When C2H7ClN4O4S (P-1) is calculated with optPBE-vdW, the volume per atom is 11 A^3/atom. As measured, it has a volume of 11.04 Å³/atom (295 K, diffraction).

When ordered W0.6Mo0.4N (Cm) (under biaxial strain of +1% in the (001) plane) is calculated with WC, the near-Fermi-level density of states (DOS, window half-width ≈ 0.2 eV) is 0.535 states/eV per atom.

We ran HSE06 on Fe2BaP4O14 (C2/c) (remark: not the ground state) and found that its calculated electronic band gap is 3.8 eV.

We ran LDA on C4H4Br2 (P-1) (with the lattice vectors of C4H4I2) and found that its electron effective mass is 2.18 m_e.

When Sn3TiS6Se2 (C2) is calculated with PBEsol, the volume per atom is 23 A^3/atom.

When In2B2N3As (P3m1) is calculated with RPA@r²SCAN, the formation enthalpy is 0.0 eV atom⁻¹.

We ran PBEsol on Ba3GeO5 (P-43m) (remark: doubtful) and found that its m_h* (harmonic average over directions) is 1.000 m_e.

When TiCsI3 (P63/mmc) (under biaxial strain of +2% in the (10-10) plane) is calculated with r2SCAN, the spin polarisation near the Fermi level is 99.94 % and the largest single-site spin moment (m_max) is 1.369 Bohr magnetons.

When Pd3PtGe2 (P-6m2) is calculated with PET-OMat-S (machine-learned potential), the arithmetic mean of the Voigt and Reuss shear moduli is 25.63 GPa, the Young's modulus (Voigt–Reuss–Hill average) is 72.92 GPa, the elastic stiffness coefficient c11 is 218.4 GPa, the elastic stiffness coefficient c12 is 193.3 GPa, the elastic stiffness coefficient c13 is 121.3 GPa and the elastic stiffness coefficient c33 is 166.9 GPa.

We ran r²SCAN+D3(BJ) on C10H22Cl4Se2Sn (C2/c) (at 0.5 GPa) and found that its calculated smallest valence-to-conduction band gap at the same k-point is 3.239 eV.

We ran vdW-DF3-opt1 on Ba5As2OTe (P4/mmm) (with the lattice vectors of Ba5Sb2OTe) and found that its calculated electronic band gap is 0.6 eV.

When ordered CuGa0.2Al0.8 (P4/mmm) is calculated with SOGGA (remark: doubtful), the near-Fermi-level density of states (DOS, window half-width ≈ 0.2 eV) is 0.233 states/eV per atom.

When MgSc2GeN4 (I-42m) (-1% uniaxial strain along [100]) is calculated with GLLB-SC, the calculated electronic band gap is 4.9 eV.

We ran mBEEF on C6H14O5 (C2) (P = 6 GPa) and found that its m_h* (harmonic average over directions) is 1.901 m_e.

When LiTmSe2 (R-3m) is calculated with PBEsol, the formation enthalpy is -1.5 eV atom⁻¹.

We ran HSE06 on SbPbF7 (P-1) (P = 1 GPa) and found that its calculated smallest valence-to-conduction band gap at the same k-point is 5.521 eV and its m_h* (harmonic average over directions) is 2.831 m_e.

When TiBa2GeO6 (P4/mmm) is calculated with SevenNet-0 (machine-learned potential), the arithmetic mean of the Voigt and Reuss shear moduli is 96.28 GPa, the Young's modulus (Voigt–Reuss–Hill average) is 238.9 GPa, the elastic stiffness coefficient c11 is 298.8 GPa, the elastic stiffness coefficient c12 is 61.14 GPa, the elastic stiffness coefficient c13 is 103.2 GPa and the elastic stiffness coefficient c33 is 248.0 GPa.

When Ga2Zn6Ag3BO12 (I222) (under biaxial strain of +2.25% in the (010) plane) is calculated with SOGGA11, the E_strain is 3.088 meV/atom and the mean in-plane stress (negative in compression) is 1.885 GPa.

We ran vdW-DF-C09 on ZnIrCl6 (R-3) and found that its calculated electronic band gap is 0.0 eV.

We ran PBEsol on PbHg3SeTe3 (Pmm2) (remark: doubtful: two programs disagree under PBEsol) and found that its m_h* (harmonic average over directions) is 1.909 m_e.

We ran r2SCAN on C14H14Cl2HgN2O (P-1) (P = 3 GPa) and found that its electron effective mass is 2.31 m_e.

We ran PBEsol on Sn4Mo (I-42m) and found that its formation enthalpy is 0.1 eV atom⁻¹.

When LiAg2TaSe4 (I-4) is calculated with r²SCAN0, the calculated smallest valence-to-conduction band gap at the same k-point is 3.469 eV.

When V4TaZr (I-4m2) is calculated with r2SCAN (remark: doubtful: the average over energy may be far from the value at the Fermi level itself, and can even change the other way), the near-Fermi-level density of states (DOS, window half-width ≈ 0.4 eV) is 1.566 states/eV per atom.